Computed values

## YGa3N4 (I-42m)
DFT-HSE06 results
calculated lowest direct band-gap energy E_dir: 3.229 eV

## ordered Ba0.75Sr0.25O (Pm-3m), +3% [110]/[001] shear strain
ωB97X results
calculated lowest direct band-gap energy E_dir: 8.370 eV

## MgSiO3 (R32), at 6 GPa
LMBJ results
calculated lowest direct band-gap energy E_dir: 7.595 eV
experiment: MgSiO3 (enstatite, Pbca) at ambient pressure: band gap 8.8 eV (300 K, normal-incidence specular reflectance)

## InGa5BP7 (R3m), fixed InGa5BAs7 cell
DFT-HSE06 results
calculated lowest direct band-gap energy E_dir: 0.636 eV

## Cl3F (Cmc2_1)
PBEsol+D3 results
calculated lowest direct band-gap energy E_dir: 1.875 eV

## ordered BeS0.5Se0.5 (I-42d), at 4 GPa
HISS results
calculated lowest direct band-gap energy E_dir: 4.038 eV

## SrB2SiS6 (P1), fixed BaB2SiS6 cell
GW (G₀W₀@HSE06) results
calculated lowest direct band-gap energy E_dir: 4.659 eV

## GeSi3 (Pmma), +2% uniaxial strain along [100]
DFT-HSE06 results
calculated lowest direct band-gap energy E_dir: 0.918 eV

## Cu2SiS3 (Cmc2_1)
GW (G₀W₀@r²SCAN) results
calculated lowest direct band-gap energy E_dir: 2.224 eV
experiment: Cu2SiS3 (Cc): band gap 2.56 eV (powder)

## ordered Mg0.75Zn0.25O (Pmmm), uniaxial strain ∥ [010]: -2%
DFT (LDA) results
calculated lowest direct band-gap energy E_dir: 3.854 eV

## PtSBr2 (P2_1/m), under biaxial strain of +2% in the (100) plane, other dimensions fixed
DFT (LDA) results
calculated lowest direct band-gap energy E_dir: 1.232 eV

## InGa2AlAs4 (I-42m)
revM06 results
calculated lowest direct band-gap energy E_dir: 2.817 eV

## layered perovskite Sr2TiO4, +0.75% [001]/[110] shear strain
DFT-r2SCAN results
calculated lowest direct band-gap energy E_dir: 2.606 eV

## BaAgP (P-6m2)
M06 results
calculated lowest direct band-gap energy E_dir: 2.035 eV

## SrYNO (P4/mmm), fixed CaYNO cell
HSE12s results
calculated lowest direct band-gap energy E_dir: 1.255 eV

## MgCdSSe (P3m1), -1% biaxial strain in the (0001) plane
DFT-r2SCAN results
calculated lowest direct band-gap energy E_dir: 1.923 eV

## KGaO2 (P63/mmc)
DFT-HSE06 results
calculated lowest direct band-gap energy E_dir: 5.190 eV

## ordered In0.5Ga0.5N (P2/m)
DFT-HSE06 results
calculated lowest direct band-gap energy E_dir: 1.726 eV
experiment: In0.5Ga0.5N (alloy, wurtzite, P63mc): band gap 1.75 eV (film, 295 K, optical absorption)

## B2AsSb (R3m), uniaxial strain ∥ [1-100]: +3%
HSE12s results
calculated lowest direct band-gap energy E_dir: 1.639 eV

## InGaAl2N4 (C2/m)
DFT-HSE06 results
calculated lowest direct band-gap energy E_dir: 3.472 eV

## CaWO4 (I4_1/a), +1.12% [110]/[001] shear strain
DFT-PBEsol results
calculated lowest direct band-gap energy E_dir: 4.093 eV

## SnHfSi2O8 (P2/m)
AM05 results
calculated lowest direct band-gap energy E_dir: 1.898 eV

## PdSnS4 (C2/m)
HSE06+D3(BJ) results
calculated lowest direct band-gap energy E_dir: 1.681 eV

## K2NiF4-type Rb2MgF4
DFT-HSE06 results
calculated lowest direct band-gap energy E_dir: 8.607 eV